Be6Nb8V [P4/mbm], middle pair by HSE => DOS within ~0.4 eV of E_F 0.780 states/eV per atom
Ru2CoCuAl2 [P4/mmm], (110) surface, 6.1 Å film by HSE => computed VBM–CBM gap 0.00 eV
CdS2SeTe3Zn5 [Cm] by r²SCAN => computed VBM–CBM gap 1.33 eV
F4O2Rb2Te(101) surface [I4/m], 5.1 Å slab by HISS+SOC => IP 8.20 eV
AgAu2Pd9 [P4/mmm], In_{Au} center, site fraction 1/4 by GGA-PBEsol => DOS within ~0.4 eV of E_F 1.036 states/eV per atom
Co2MoTi3, (101)-oriented film, slab thickness ca. 9 Å, Miller indices {310} in the underlying cubic lattice, Rh substitution at the outermost Co positions by GGA-PBEsol => work function Φ 4.20 eV
ordered Ge0.5Si0.5O2(001) surface [P21/c], 9.4 Å slab by GGA-PBEsol => conduction band minimum below the vacuum level 4.73 eV
Co3RuSi8 [Fmmm], Au_{Co} center (site 2 of 2), site fraction 1/6 by PET-OMat-S (machine-learned potential) => substitution energy 1.32 eV
MgSe [Pmmn], Ca substituting for Mg (site 2 of 2), 1 in 24 by DD-r2SCANH => computed largest gap near E_F 4.626 eV, computed ε(lowest unoccupied) − ε(highest occupied) 4.626 eV [experiment: undoped MgSe (zinc blende, F-43m): band gap = 4.05 eV (300 K)]
Al3BP3Sb [Amm2], Sn_{Sb} center, site fraction 1/4 by r²SCAN => a-axis lattice constant 3.813 Å, b lattice parameter 7.591 Å, unit cell dimension c 11.07 Å, average distance from the impurity site to the 4 nearest atoms 2.492 Å, ΔV_atom/V_atom -0.020 %
alpha-V2O5 [Pmmn], P substituting for O (2-fold site), 1 in 20 by GGA-PBEsol (remark: doubtful: two programs disagree under PBEsol) => substitution energy 5.57 eV
indium bismuthide(101) surface [P4/nmm], 13.8 Å slab by GGA-PBEsol => work function Φ 4.04 eV
CsHgRbTe [P4222] by GGA-PBEsol => formation energy from the elements -0.73 eV/atom
CuGaS3Zr [Cmcm], Cu_{S}^0 center (3-fold site), 36-atom cell, chemical potentials of the pure elements by PET-OMAD-S (machine-learned potential) => formation energy E_f 3.03 eV
FeRhTi4(110) surface [P4/mmm], 6.4 Å slab by r²SCAN => computed VBM–CBM gap 0.00 eV
GaMg4Sn3 [P4/mmm], Ga_{Mg}^0 center (13-fold site), 32-atom simulation cell by r²SCAN (remark: doubtful) => DOS within ~0.4 eV of E_F 0.411 states/eV per atom
ordered PbS0.25Te0.75(100) surface [C2/m], 21.8 Å slab by rSCAN => conduction band minimum below the vacuum level 4.27 eV
NbS10W4 [Cm], freestanding sheet, 2 ML by HSE12s => work function Φ 6.04 eV
Au2Cu [P-62m] by r2SCAN+D3(BJ) => DOS within ~0.2 eV of E_F 0.269 states/eV per atom
HgIn4P4S(11-20) surface [R3m], 4.2 Å slab by GGA-PBEsol => specific surface energy 0.45 J/m^2
Ni4Ti(110) surface [I4/m], 4.0 Å slab by WC (remark: doubtful: it includes the strain energy of another functional's geometry) => specific surface energy 3.05 J/m^2
BaFMnP [P4/nmm], P_{i}^0 center, 32-atom simulation cell by GGA-PBEsol => DOS within ~0.4 eV of E_F 0.550 states/eV per atom, spin polarization around the Fermi energy -58.42 %, max. atomic spin moment m_s 1.429 μ_B
HfN4Ti2Zr [R-3m], O_{N} center (next to 3 Hf and 3 Ti), 25% O doping by HSE12 => DOS within ~0.4 eV of E_F 0.301 states/eV per atom
HfRuSi [Pnma], (010) surface, 4.0 Å film by HSEsol => computed VBM–CBM gap 0.00 eV
chalcopyrite magnesium germanium arsenide, Cu_{Ge} center, site fraction 1/10 by r²SCAN => computed largest gap near E_F 1.045 eV, computed ε(lowest unoccupied) − ε(highest occupied) 0.000 eV
AuS4V2(100) surface [Imm2], 7.8 Å slab by r2SCAN+rVV10 => specific surface energy 1.22 J/m^2
Ba4SnGe3O12 [P1] by HSE => atomic volume 17.5 Å3/atom
zirconium diselenide [P63/mmc], V_{Zr}^0 center (site 1 of 2), 36-atom simulation cell by GW (G0W0@r2SCAN) => computed largest gap near E_F 0.562 eV, computed ε(lowest unoccupied) − ε(highest occupied) 0.562 eV [experiment: undoped ZrSe2 (P-3m1): band gap = 1.18 eV]
Pd2Si2Zr(010) surface [Cmc21], 22.4 Å slab by HSE12s => computed VBM–CBM gap 0.00 eV
ε-InSe [P-6m2], sheet, 3 layers by DFT-LDA => IP 5.62 eV
CoHfF6 [Fm-3m], Cu substituting for Co, 1 in 4 by r2SCAN+rVV10 (remark: doubtful: the run may have ended in a false, metastable or unconverged electronic or spin state) => DOS within ~0.4 eV of E_F 0.361 states/eV per atom, spin polarization around the Fermi energy -100 %
Ge6Ta2Ti(001) surface [C222], 6.7 Å slab by PBEsol+DMFT => largest paramagnetic-state d-shell local moment at long times 0.187 μ_B, maximum equal-time d-shell moment 1.627 μ_B, ratio of the quasiparticle effective mass to the band mass 1.049